DFT results

Co$_2$Ni$_3$Cu$_2$ (R3m, rhombohedral) / MACE-MPA-0 (machine-learned potential) / volume: 11.2 Å³/atom
RbLaF$_4$ (R$\bar{3}$m, rhombohedral), +0.8% (0001) biaxial strain / optB88-vdW / volume: 19.3 Å³/atom; vs measured: unstrained RbLaF4 (Pnma): volume = 16.84 Å³/atom (295 K, diffraction)